The point defect V<sub>In</sub><sup>0</sup> in InMg<sub>7</sub> (space group C2/m, No. 12) (32-atom cell) was studied in HSE, where its DOS within ~0.4 eV of E<sub>F</sub> equals 0.377 states/eV per atom. chalcopyrite GeP<sub>2</sub>Zn was studied in HSE, where its average volume per atom equals 20.1 Å^3/atom. Experiment gives it a volume of 20.05 Å³/atom (diffraction). Within GGA-PBEsol, the (11-20) surface of Ti4GaC2As (space group P-6m2) (6.2 Å film) is found to have a work function of 3.60 eV. Ta (space group P63/mmc) was studied in r²SCAN, where its cell length a equals 5.446 Å, its lattice parameter c equals 8.671 Å, its volumetric mass density equals 16.19 g cm⁻³, its mean nearest-neighbour (NN) spacing equals 2.817 Å and its minimum atomic pair distance r<sub>min</sub> equals 2.659 Å. In the lab, Ta (cubic, Im-3m) shows a density of 16.6 g/cm³. a (100)-oriented CuLaNiSi<sub>2</sub> surface (space group P4/nmm, No. 129) (4.1 Å film) was studied in r²SCAN+rVV10, where its γ<sub>surf</sub> equals 1.59 J/m². Within HSE, the point defect As<sub>In</sub><sup>0</sup> (site 4 of 4) in As<sub>5</sub>In<sub>6</sub>P (space group R3, No. 146) (48-atom cell) (remark: doubtful: the step to a band edge, which was taken from another method's bands, may not hold here) is found to have a calculated largest gap near E<sub>F</sub> of 0.514 eV and a calculated occupied-unoccupied gap of 0.514 eV. In<sub>4</sub>Pd<sub>11</sub>Si (space group C2, No. 5) (far pair) was studied in HSE, where its DOS within ~0.4 eV of E<sub>F</sub> equals 0.278 states/eV per atom. Within GGA-PBEsol, the point defect V<sub>Li</sub><sup>0</sup> (site 2 of 2) in IrLi<sub>2</sub>MgO<sub>4</sub> (space group P2/m, No. 10) (32-atom cell) is found to have a DOS within ~0.4 eV of E<sub>F</sub> of 0.453 states/eV per atom, a near-E<sub>F</sub> spin polarization of -23.76 % and a maximum site-projected spin moment of 0.489 Bohr magnetons.